Al5B2P2As5 (space group R3m) / PET-MAD-S 1.6 (machine-learned potential) / C44: 46.89 GPa / Poisson's ratio (Hill): 0.239 / empirically estimated Vickers hardness: 7.849 GPa / polycrystalline longitudinal sound velocity: 6.497 km/s / S-wave velocity of the polycrystalline material: 3.804 km/s / Debye characteristic temperature from elastic data: 465.9 K
CaZnSi3 (space group I4mm) / N12 / formation energy per atom: -0.17 eV/atom
CsFr3Br4I4 (space group Amm2, orthorhombic) / SOGGA / volume: 47.3 A^3/atom
YZn2 (space group Fd-3m, cubic) / DFT-PBEsol / volume: 18.3 A^3/atom
Sn7Pd5 (space group I4mm, tetragonal) / PET-OMat-S (machine-learned potential) (remark: without LO-TO splitting) / ω_max(Γ): 185 cm^-1
Zn3CaSeTe3 (space group R3m, rhombohedral), +1.6% biaxial strain in the (0001) plane / DFT-r2SCAN / out-of-plane strain normal to (0001): -1.069 %
Be2FrBO3F2 (space group R32, rhombohedral) / BEEF-vdW / volume: 14.8 A^3/atom
NiFeP (space group P-62m, hexagonal) / SevenNet-l3i5 (machine-learned potential) / volume: 10.9 A^3/atom
Sn4Pt (space group Ccce, orthorhombic) / DFT-r2SCAN / volume: 23.9 A^3/atom; vs lab value: volume 23.39 Å³/atom (diffraction)
HfSn2SiO6 (space group R3, rhombohedral), -3% biaxial strain in the (0001) plane / G0W0+BSE (remark: doubtful: the k-points may have missed a band edge, or a crossing of bands) / binding energy Eb of the lowest-energy direct exciton: 0.498 eV
BiFeO4 (space group Cmmm, orthorhombic) / LDA+U / mean density of states in a window of roughly ±0.4 eV centred on EF: 0.144 states/eV per atom / electron spin polarization in an energy window around EF: 48.48 % / largest atomic spin magnetic moment: 4.264 Bohr magnetons
Cu2Zn3 (space group P-3m1) / PET-OMAD-S (machine-learned potential) / volume: 14.0 A^3/atom
Ca4Mg4Sn3Ge (space group I4mm) / DFT-r2SCAN / volume: 26.5 A^3/atom
CdPb2Se2Te (space group P3m1, trigonal) / DFT-PBEsol / Voigt–Reuss–Hill shear modulus: 21.48 GPa / Hill-averaged Young's modulus: 57.02 GPa / C11: 82.70 GPa / C12: 40.40 GPa / C13: 43.90 GPa
SiSnO4 (space group Cmmm) / DFT-PBEsol / lowest optical phonon frequency at Γ (imaginary shown as negative): 135.0 cm^-1 / average κL at 300 K: 30.48 W/mK / isotropic average of the lattice thermal conductivity tensor at 300 K in the absence of isotopic disorder: 31.73 W/mK
Pb3Sr2BaS6 (space group C2/m, monoclinic) / MACE-MPA-0+D3(BJ) (machine-learned potential) / lowest optical phonon frequency at Γ (imaginary shown as negative): 47.18 cm^-1
Cu3AsSe3S (space group R3m, rhombohedral) / DFT-r2SCAN / density ρ: 5.387 g/cm³ / mean nearest-neighbor separation: 2.317 Å / a-axis lattice constant: 7.776 Å / c lattice constant: 9.439 Å / mean bond length at the S site for 4-fold coordination: 2.281 Å / mean bond length at the Se site for 4-fold coordination: 2.408 Å
AlInPAs (space group P3m1, trigonal) / DFT-r2SCAN / static εr: 11.3
Ga2InBSb3P (space group Cm, monoclinic), on the lattice of InGa2BAs3P / DFT-PBEsol / lowest optical phonon frequency at Γ (imaginary shown as negative): -59.84 cm^-1
tetragonal CdCu2GeSe4, -3.6% biaxial strain in the (001) plane / DFT-PBEsol / volume: 22.1 A^3/atom
Al2NiRu (space group Fm-3m, cubic) / LDA (VWN) / mean density of states in a window of roughly ±0.2 eV centred on EF: 0.406 states/eV per atom / average electron speed at the Fermi level: 4.501 10⁵ m/s
ZnNi2CaSr (space group Imm2, orthorhombic), on the lattice of SrCaPd2Zn / PET-OMat-S (machine-learned potential) (remark: without LO-TO splitting) / ω_max(Γ): 212 cm^-1
Be2STe (space group I-42d, tetragonal), +2.4% biaxial strain in the (001) plane / GAM / lowest optical phonon frequency at Γ (imaginary shown as negative): 121.8 cm^-1 / ⟨ε∞⟩: 6.440 / isotropically averaged refractive index n(λ → ∞): 2.538 / optical anisotropy Δn (ne − no): -0.032
Au5Cu (space group P-3m1) / DFT-HSE06 / calculated band gap: 0.00 eV
MoZrS4 (space group Pm, monoclinic), +3% biaxial strain in the (001) plane / GFN1-xTB (tight binding) (remark: doubtful: it relaxed to a cell whose proportions differ from the given one's by over 8%) / lowest optical phonon frequency at Γ (imaginary shown as negative): 95.49 cm^-1
AgCo4Nb (space group F-43m, cubic) / DFT-HSE06 / magnetization M: 1.01 μB per atom
WMo8 (space group I4/mmm), +3.6% biaxial strain in the (100) plane / AM05 / mean density of states in a window of roughly ±0.2 eV centred on EF: 0.654 states/eV per atom
InZnZrHf (space group I4/mmm, tetragonal) / DFT-r2SCAN / mean density of states in a window of roughly ±0.4 eV centred on EF: 0.744 states/eV per atom / maximum zone-centre vibrational frequency of the computational cell: 205.5 cm^-1 / energy of mixing ΔE_mix (reference states: Zr2ZnIn and Hf2ZnIn, both in space group P4/mmm): -2.924 meV per atom
ScSbSe3 (space group P21/m), -1% uniaxial strain along [100] / r2SCAN+D3(BJ) (remark: without LO-TO splitting) / ω_max(Γ): 269 cm^-1
Zn3MgS3Te (space group Pmn21, orthorhombic) / r2SCAN+D4 (remark: without LO-TO splitting) / ω_max(Γ): 356 cm^-1
GaBaPO (space group P3m1, trigonal) / TASK (remark: doubtful) / average electron effective mass: 0.30 m_0
GaLuY3B3 (space group Cm, monoclinic) / MACE-MPA-0 (machine-learned potential) / volume: 18.6 A^3/atom